Simulation summary

With DFT (PBEsol), we obtain for Cs2KMoBrCl5 (I4mm, tetragonal) a volume of 31.6 Å³ per atom.
With r²SCAN+D3(BJ), we obtain for TaSe2 (Fmm2, orthorhombic) a density of states within about 0.2 eV of the Fermi level of 0.768 states/eV per atom and a mean Fermi velocity of 2.731 10⁵ m/s.
With HSE06+D3, we obtain for C6H6Br2N2O (P-1, triclinic) a volume of 12.4 Å³ per atom.
Experiment gives unstrained PbO2 (P42/mnm) a volume of 13.87 Å³/atom (diffraction). Calculations on beta-PbO2 ((110)-plane biaxial strain: +1%) with MACE-MPA-0 (machine-learned potential) yield a volume of 15.1 Å³ per atom.
Calculations on PdHgIn4 (R-3m, rhombohedral) with DFT (r2SCAN) yield a volume of 24.3 Å³ per atom.
With MACE-MPA-0 (machine-learned potential), we obtain for Ni3In2Sn3 (R-3m, rhombohedral) a formation energy of 0.22 eV per atom.
With DFT (r2SCAN), we obtain for Ni12AlP3 (P4/mmm, tetragonal) ((100)-plane biaxial strain: +0.8%) a volume of 10.5 Å³ per atom.
Experimentally, unstrained MgTe (β, wurtzite, P63mc) has a band gap of 3.49 eV (direct). Calculations on wurtzite MgTe (P63mc) (-4.5% uniaxial strain along [11-20]) with r²SCAN0 yield a calculated smallest direct gap of 4.232 eV, an energy relative to the unstrained cell of 8.802 meV/atom and a uniaxial stress, positive in tension of -1.948 GPa.
Calculations on Ti3Mo5 (Pbam, orthorhombic) with PET-MAD-S 1.6 (machine-learned potential) yield a shear modulus (Hill average) of 63.45 GPa, a Young's modulus (Hill average) of 169.5 GPa, an energy relative to the Cmmm structure of 40.66 meV/atom, a Poisson's ratio (Hill average) of 0.336, a longitudinal speed of sound in a polycrystal of 5.633 km/s and a transverse speed of sound in a polycrystal of 2.802 km/s.
With SCAN+rVV10, we obtain for W2TiMoTe8 (P3m1) (remark: doubtful: it includes the strain energy of another functional's geometry) a formation energy of -0.22 eV per atom.
With DFT (PBEsol), we obtain for ordered Mg0.5Cd0.5S0.75Te0.25 (R3m, rhombohedral) a shear modulus (Hill average) of 15.63 GPa, a Young's modulus (Hill average) of 42.63 GPa, an elastic constant C11 of 79.45 GPa, an elastic constant C12 of 40.67 GPa and an elastic constant C13 of 35.75 GPa.
Calculations on MgBeZn3Se5 (Imm2, orthorhombic) with PET-MAD-S 1.6 (machine-learned potential) yield a shear modulus (Hill average) of 30.04 GPa, a Young's modulus (Hill average) of 77.26 GPa, a Poisson's ratio (Hill average) of 0.286, a longitudinal speed of sound in a polycrystal of 4.634 km/s, a transverse speed of sound in a polycrystal of 2.537 km/s and an elastic Debye temperature of 299.6 K.